First-principles data

Pb₄Se₅Zn in R-3m
functional: DFT (r2SCAN)
average volume per atom: 27.1 Å3/atom

Fe7Ni5 in Pmm2
functional: EAM (force field)
lowest q = 0 optical phonon frequency ν_opt (minus sign if imaginary): 73.07 cm^-1

B₄Nb₃ in Immm, +2.4% (010) biaxial strain
functional: DFT (r2SCAN)
average volume per atom: 10.8 Å3/atom
experiment: unstrained B4Nb3 (Immm): volume = 10.97 Å³/atom (diffraction)

wurtzite GaP in P63mc
functional: DFT (PBEsol)
average volume per atom: 20.1 Å3/atom
experiment: GaP (F-43m): volume = 20.24 Å³/atom (diffraction)

Ir₄Pd₃V in I4/mmm
functional: PET-OMat-S (machine-learned potential)
B_0: 250 GPa

Fe₅SiSn₂ in Cmmm, +1.5% strain applied along the [010] axis
functional: DFT (PBEsol)
remark: not the ground state
total magnetic moment per atom: 0.20 μ_B/atom

NiTi in P31m, -1% strain applied along the [0001] axis
functional: PET-OMat-S (machine-learned potential)
average volume per atom: 13.5 Å3/atom
experiment: unstrained NiTi (P21/m): volume = 13.68 Å³/atom (diffraction)

Ge₂O₈TiZr in I-4, +2.4% biaxial strain parallel to (001), zero out-of-plane strain
functional: mBJ
hole conductivity effective mass (directional harmonic mean): 1.129 m_e

HfZrTaSe6 in P3m1, +0.5% biaxial strain in the (0001) plane
functional: HSE06+D3(BJ)
DOS near E_F (about ±0.2 eV): 0.237 states/eV per atom

AuH₂NaS₂ in Pm, using the NaAgH₂S₂ cell parameters
functional: SCAN
conduction-band effective mass: 0.23 m_e

InMn₂Ta in P4/mmm, alternating spin-up and spin-down (110) planes
functional: PBEsol+SOC
total magnetic moment per atom: 0.00 μ_B/atom

AlLiO₂ in P6₃/mmc
functional: GLLB-SC
conduction-band effective mass: 0.56 m_e

InPt₂SbTi₂ in I-42d, +2.4% (001) biaxial strain
functional: DFT (PBEsol)
average volume per atom: 19.9 Å3/atom

Mg₄S₁₀SeTe in P-1, under an applied pressure of 3 GPa
functional: hybrid DFT (HSE06)
DOS near E_F (about ±0.4 eV): 0.125 states/eV per atom

Cu₂Ga₂S₅Zn in Cm
functional: DFT (PBEsol)
crystal density: 4.420 g/cc
nearest-neighbor distance averaged over all atoms: 2.265 Å
cell length a: 19.40 Å
lattice parameter b: 3.732 Å
unit cell dimension c: 5.311 Å
lattice angle β of the conventional cell: 105.8 deg

Cu₅Sn₄ in I4/mmm
functional: DFT (r2SCAN)
crystal density: 8.238 g/cc
nearest-neighbor distance averaged over all atoms: 2.612 Å
cell length a: 8.913 Å
unit cell dimension c: 4.022 Å
mean distance between the tin site and the 12 closest atoms: 3.056 Å

CsMg2Ca2As3 in Pmmm
functional: vdW-DF
remark: doubtful: it includes the strain energy of another functional's geometry
formation energy from the elements: -0.94 eV/atom

Al₅As₃Ga₂P₄ in R3m
functional: MGGAC
hole conductivity effective mass (directional harmonic mean): 0.380 m_e

Ag₂Li₂S₄Ti in I-42m, +1% strain applied along the [001] axis
functional: DFT (r2SCAN)
median optical transition energy: 4.545 eV
strain-induced change in total energy: 0.146 meV/atom
uniaxial tensile stress (negative in compression): 0.287 GPa

C14H24Si2 in C2/m
functional: HSE06+D3
cell length a: 13.91 Å
lattice parameter b: 10.52 Å
crystal density: 1.057 g/cc
nearest-neighbor distance averaged over all atoms: 1.133 Å
lattice angle β of the conventional cell: 107.1 deg
shortest bond length from C to its first coordination sphere: 1.083 Å
experiment: a = 14.083, b = 10.649, c = 5.723 Å (single crystal, 173 K, single-crystal X-ray diffraction, on the paper's own axes)

AuCu₂GaLu₄ in R-3m, using the Sc₄AuCu₂Ga cell parameters
functional: MACE-MPA-0 (machine-learned potential)
Voigt–Reuss–Hill shear modulus: 54.20 GPa
Young's modulus E in the Hill approximation: 143.0 GPa
elastic modulus C11: 215.6 GPa
elastic modulus C12: 93.47 GPa
elastic modulus C13: 85.48 GPa
elastic modulus C33: 228.4 GPa

FeNi12Ag3 in P4/mmm
functional: PET-OMat-S (machine-learned potential)
Voigt–Reuss–Hill shear modulus: 71.93 GPa
Young's modulus E in the Hill approximation: 189.1 GPa
elastic modulus C11: 226.8 GPa
elastic modulus C12: 143.3 GPa
elastic modulus C13: 140.9 GPa
elastic modulus C33: 227.3 GPa

CdGaHf₄N₂ in P-6m2
functional: hybrid DFT (HSE06)
theoretical E_g: 0.00 eV

Al₆MoNb in Cmmm
functional: PET-OMAD-S (machine-learned potential)
formation energy from the elements: -0.35 eV/atom